Q: What does hybrid DFT (HSE06) give for BaIrRh2In4 (R-3m)?
A: The minimum optical phonon frequency ω_min at the Γ point (imaginary modes negative) is 67.65 cm-1.

Q: What does DFT (r2SCAN) give for Al3Cu7 (Cm, monoclinic)?
A: The formation energy from the elements is -0.12 eV atom⁻¹.

Task: estimate the DFT (r2SCAN) result for Nb4Te5S3 (Cm, monoclinic).
Answer: calculated band gap 0.00 eV

Task: estimate the DFT (r2SCAN) result for Ti5RuFe4 (P4/mmm, tetragonal) (+1.6% uniaxial strain along [110]).
Answer: average lateral strain -0.444 %

Q: What does PET-OMat-S (machine-learned potential) give for CoPb2 (C2/m, monoclinic) (remark: without LO-TO splitting)?
A: The highest Γ-point phonon frequency is 173 cm-1.

Q: What does HISS give for TiIn3C3 (P63/mmc) (remark: doubtful: a missing or small moment may come from starting with too little spin, or none)?
A: The average volume per atom is 15.0 Å³/atom.

In the lab, unstrained NbB2 (AlB2 type, P6/mmm) shows a band gap of 0 eV (a metal, no gap).
Task: estimate the hybrid DFT (HSE06) result for AlB2-type NbB2 (P6/mmm) (+3.6% biaxial strain in the (10-10) plane, other dimensions held).
Answer: calculated band gap 0.00 eV

Q: What does HSEsol give for C3H3BrN2O3 (P21/m, monoclinic) (+1% biaxial strain in the (100) plane, other dimensions held)?
A: The calculated band gap is 4.31 eV.

Experimentally, unstrained KAlSiO4 (P63) has a volume of 14.32 Å³/atom (diffraction).
Task: estimate the hybrid DFT (HSE06) result for KAlSiO4 (I-4, tetragonal) (-1.5% biaxial strain in the (001) plane).
Answer: average volume per atom 15.2 Å³/atom

Q: What does DFT (r2SCAN) give for molybdenum diphosphide (MoP2) (C2/m, monoclinic) (+2.4% uniaxial strain along [001], other dimensions held)?
A: The mean density of states in a window of roughly ±0.2 eV centred on E_F is 0.209 states/eV per atom, the strain energy per atom is 9.556 meV/atom and the uniaxial normal stress (compression negative) is 8.596 GPa.

Task: estimate the TM result for Ti2CoPt2CuAl2 (P-4m2, tetragonal) (remark: not the ground state).
Answer: mean density of states in a window of roughly ±0.2 eV centred on E_F 0.325 states/eV per atom, DOS spin polarization near E_F 16.25 % and highest spin moment of any atom 1.562 μB

Experiment gives YS (Fm-3m) a transverse speed of sound of 3.18 km/s (from the elastic constants, on a single crystal). Experiment gives unstrained YS (Fm-3m) a Debye temperature of 358 K (single crystal, calorimetric, low-temperature specific heat). Experiment gives unstrained YS (NaCl type, Fm-3m) a longitudinal speed of sound of 5794 m/s (polycrystal).
Task: estimate the PET-OMat-S (machine-learned potential) result for yttrium monosulfide (YS) (Fm-3m, cubic) (on the lattice of LaS).
Answer: longitudinal wave velocity of the polycrystalline aggregate 3.973 km/s, v_t (polycrystal) 2.072 km/s and elastic-constant Debye temperature T_D 234.9 K

Q: What does rVV10 give for ZrFeC2 (P4/nmm, tetragonal)?
A: The formation energy from the elements is -0.35 eV atom⁻¹.

Q: What does DFT (r2SCAN) give for Co3AgCu4 (Cm) (+3.38% shear strain between [100] and [010])?
A: The net spin moment is 0.68 μB per atom.

Q: What does EAM (force field) give for Fe5Pt6Ni (Cmmm)?
A: The minimum optical phonon frequency ω_min at the Γ point (imaginary modes negative) is 68.59 cm-1.

Q: What does DFT (PBEsol) give for SbAs3Te6 (P21/m, monoclinic) (+2.4% biaxial strain in the (001) plane) (remark: doubtful: it relaxed to a cell whose proportions differ from the given one's by over 8%)?
A: The harmonic average of the effective mass of holes over crystal directions is 0.267 m₀, the strain energy per atom is 3.795 meV/atom and the average in-plane stress (σ_xx + σ_yy)/2 (tensile > 0) is 0.893 GPa.

Task: estimate the AM05 result for CrGa (Pm-3m) (+1.6% uniaxial strain along [111], other dimensions held).
Answer: mean density of states in a window of roughly ±0.4 eV centred on E_F 0.917 states/eV per atom and highest spin moment of any atom 2.886 μB

Task: estimate the mTASK result for Ag2InAsSe4 (I-4, tetragonal).
Answer: electron effective mass 0.50 m₀

Task: estimate the GAM result for Ti2Co3Al3 (P4mm, tetragonal).
Answer: average volume per atom 13.2 Å³/atom

Task: estimate the PET-OMAD-S (machine-learned potential) result for Hf3Ga3Al2 (Pmmm, orthorhombic) (on the lattice of Ti3Ga3Al2).
Answer: bulk elastic modulus 177 GPa

Task: estimate the v2-sregTM result for GdHgAsO (P4/nmm).
Answer: electron effective mass 0.13 m₀

Q: What does DFT (PBEsol) give for Rb3CsAg2Bi2 (Pm, monoclinic)?
A: The electron effective mass is 0.17 m₀.

Q: What does DFT (PBEsol) give for Sr3C (Cmme, orthorhombic) (at 1.5 GPa)?
A: The average volume per atom is 31.6 Å³/atom.

When SnS (orthorhombic, Pnma) is measured, the density is 5.08 g/cm³.
Q: What does r2SCAN+rVV10 give for SnS (P21/m)?
A: The density is 5.168 g/cm3, the average nearest-neighbor distance is 2.623 Å, the unit cell dimension a is 4.249 Å, the lattice parameter b is 4.016 Å, the unit-cell parameter c is 5.977 Å and the angle β between the conventional lattice vectors a and c is 108.2 degrees.